3C-SiC in F-43m | DFT-PBEsol | Poisson's ratio (Hill average): 0.169 | Vickers hardness (empirical estimate): 28.36 GPa | longitudinal speed of sound in a polycrystal: 12.10 km/s | transverse speed of sound in a polycrystal: 7.631 km/s | elastic Debye temperature: 1148 K [observed: Poisson's ratio 0.17 (3C, 298 K, isotropic aggregate average from single-crystal elastic constants), Knoop hardness 24.91 GPa (beta, CVD, 500 g load), longitudinal speed of sound 11.2 km/s (cubic), Debye temperature 1200 K (3C, 300 K); SiC (phase not stated): transverse speed of sound 7220 m/s (ceramic, sintered, high density plate, ultrasound)]
HfTaV2Si4 in Pmmm, using the HfTaTi2Si4 cell parameters | DFT-PBE (remark: doubtful: the average over energy may be far from the value at the Fermi level itself, and can even change the other way) | density of states within about 0.2 eV of the Fermi level: 0.644 states/eV per atom
YRe2SiC in Cmcm, applied [001]–[010] shear of +4.5% | PET-MAD-S 1.6 (machine-learned potential) | energy relative to the unstrained cell: 8.131 meV/atom | shear stress: 3.763 GPa
rutile NbO2 | SevenNet-l3i5 (machine-learned potential) | volume: 12.2 Å³ per atom [observed: NbO2 (I41/a): volume 11.68 Å³/atom (diffraction)]
antiperovskite Na3OCl, -2% isotropic strain within the (001) plane | DFT-HSE06 | calculated band gap: 3.88 eV
In2AlAs3 in I-4m2 | DFT-PBEsol (remark: without LO-TO splitting) | top optical phonon: 342 cm⁻¹
Hf2Ti3N5 in R-3m, +1% uniaxial strain along [11-20], other dimensions held | DFT-PBE | mean distance to the nearest neighbour: 2.176 Å | shortest distance from Hf to its first shell of neighbours: 2.215 Å | longest distance from Hf to its first shell of neighbours: 2.231 Å
Al2PAs in R3m | DFT-PBEsol | energy of formation: -0.50 eV per atom
Fe6PtAg in P4/mmm | EAM (force field) | bulk modulus: 125 GPa
Fe in Fm-3m, +3% biaxial strain in the (110) plane | DFT-PBE | volume: 10.9 Å³ per atom [observed: unstrained Fe (Fm-3m): volume 11.58 Å³/atom (diffraction)]
Bi2TiScO6 in Amm2 | r2SCAN+rVV10 | density of states within about 0.2 eV of the Fermi level: 0.317 states/eV per atom
Zn2HfSnO6 in R3 | r2SCAN+rVV10 (remark: doubtful) | hole mass (harmonic mean over directions): 3.318 m_e
MgZnSSe in P3m1, at 1.5 GPa | rev-vdW-DF2 | calculated band gap: 1.86 eV
Co2AlBi in P21, +1% uniaxial deformation along [010] | DFT-PBE (remark: doubtful) | density of states within about 0.2 eV of the Fermi level: 0.602 states/eV per atom
Al8P7As in Cm, +2% biaxial strain in the (010) plane | HSE06@PBE | calculated smallest direct gap: 1.074 eV
Cd2OTe in P3m1 | DFT-PBE | mean Fermi velocity: 3.588 10⁵ m/s
SnSe, ultrathin sheet | rev-vdW-DF2 | ionization potential: 4.27 eV
W3ReS8 in P-6m2, at 0.5 GPa | DFT-PBEsol | density of states within about 0.4 eV of the Fermi level: 0.243 states/eV per atom | spin polarisation near the Fermi level: 8.56 % | largest spin moment on one atom: 0.207 μB
Ti2SeS in Pmm2 | DFT (LDA) (remark: doubtful) | density of states within about 0.2 eV of the Fermi level: 0.205 states/eV per atom
TlYTe2 in I4/mcm | DFT-PBEsol | lowest optical phonon at the zone centre (negative if imaginary): 27.25 cm⁻¹
Ga3Te in Fm-3m | DFT-r2SCAN | density of states within about 0.2 eV of the Fermi level: 0.524 states/eV per atom
Sr2ZrFeO6 in Fm-3m, -0.8% uniaxial deformation along [110] | DFT-PBE | density of states within about 0.2 eV of the Fermi level: 0.362 states/eV per atom | spin polarisation near the Fermi level: -99.98 % | largest spin moment on one atom: 1.602 μB | energy relative to the unstrained cell: 0.580 meV/atom | uniaxial stress, positive in tension: -1.828 GPa
chalcopyrite ZnSnSb2 | MACE-MPA-0 (machine-learned potential) | volume: 32.2 Å³ per atom
Th2Sn in I4/mcm | DFT-PBEsol (remark: without LO-TO splitting) | top optical phonon: 169 cm⁻¹
cubic NiO, -1.6% isotropic strain within the (110) plane | DFT (LDA) (remark: not the ground state) | density of states within about 0.2 eV of the Fermi level: 0.986 states/eV per atom | mean Fermi velocity: 3.999 10⁵ m/s | largest spin moment on one atom: 0.000 μB [observed: unstrained NiO (Fm-3m): ordered moment 2 μB (for Ni, bulk)]
Hf6C5N in C2/m | PET-OMat-S (machine-learned potential) | volume: 12.4 Å³ per atom
KIrIn in F-43m | DFT-PBE | energy of formation: 0.59 eV per atom
BaSrMg4Bi4 in P-3m1, +2.4% uniaxial deformation along [1-100] | DFT-PBEsol | calculated smallest direct gap: 0.289 eV
Ti2Sn2MoSe10, ultrathin sheet | DFT-r2SCAN | density of states within about 0.2 eV of the Fermi level: 0.428 states/eV per atom
InS in C2/m | PET-MAD-S 1.6+D3(BJ) (machine-learned potential) (remark: without LO-TO splitting) | top optical phonon: 305 cm⁻¹ [observed: InS (Pnnm): highest zone-centre phonon 317.6 cm⁻¹ (single crystal, 300 K, Raman scattering)]
Cd2Sc2InGaO8 in C2/m | DFT-PBE (remark: doubtful) | hole mass (harmonic mean over directions): 1.631 m_e
GeBr4 in P-43m | LAK (remark: doubtful) | mean electron mass: 0.50 electron masses